DFT results

Calculations on ordered WS₁.₅Te₀.₅ (space group P3m1, No. 156) (ordered, space group P3m1, 20% unlike pairs) with vdW-DF-cx yield a calculated band gap of 0.47 eV.
With HSE06@PBE, we obtain for HfZr3O8 (space group P-42m) (+2% biaxial strain in the (001) plane) a calculated band gap of 5.76 eV.
Calculations on ordered In₀.₅Al₀.₅Sb (space group P4̄m2, No. 115) with PBEsol yield a calculated band gap of 0.48 eV.
With PBEsol, we obtain for Mg₃V₂As₃ (space group R32, No. 155) a calculated band gap of 0.00 eV.
With LDA, we obtain for Li₃PS₂Se₂ (space group P4̄2₁m, No. 113) (ordered, space group Cmm2, 29% unlike pairs) (remark: doubtful: the cells may differ in a second way, such as a distortion that only some of them made, so their differences needn't come from the stated change) a calculated band gap of 1.79 eV.
With PW91, we obtain for Cd₂TiSiO₆ (space group Fm3̄m, No. 225) (lattice fixed to that of Ca₂TiSiO₆) a calculated band gap of 0.42 eV.
Experimentally, BN (P-6m2) has an optical gap of 6.04 eV (deep-UV cryogenic micro-photoluminescence of the exciton). With GW (G0W0 from PBE), we obtain for BN (space group P6̄m2, No. 187) a calculated band gap of 5.99 eV.
Calculations on ordered Cs₀.₅Li₀.₅TaO₃ (space group Fm3̄m, No. 225) with HSE06@PBE yield a calculated band gap of 3.90 eV.
Calculations on ordered Sn₀.₅Ge₀.₅Si₂N₄ (space group Pm, No. 6) with HSE06@PBE yield a calculated band gap of 4.02 eV.
With rev-vdW-DF2, we obtain for CoCu₂Al₆ (space group I4/mmm, No. 139) (3 GPa) a calculated band gap of 0.00 eV.
Calculations on ordered PbS₀.₂Te₀.₈ (space group I4/mmm, No. 139) with HSEsol yield a calculated band gap of 0.64 eV.
Calculations on ordered TiPtGe₀.₅Si₀.₅ (space group R3m, No. 160) ((0001) biaxial strain, ε = +1.6%) with PBE yield a calculated band gap of 0.73 eV.